Compound; Space group; Case; measured; Theory; Remark; Mean atomic volume [A^3/atom]
CrTi2Te4; C2/m; spins parallel; -; DFT-r2SCAN; doubtful; 25.3
Fe₅Ge; P3̄m1, no. 164; (112̄0) plane strained biaxially by -1%; -; DFT-PBEsol; -; 11.0
ditantalum carbide; I4/mcm, no. 140; -; Ta2C (P-3m1): volume 13.77 Å³/atom (293 K, diffraction); DFT-PBEsol; -; 12.7
AuCu; Pm3̄m, no. 221; (001) plane strained biaxially by +1.2%; unstrained AuCu (P4/mmm): volume 14.39 Å³/atom (diffraction); DFT-r2SCAN; -; 14.5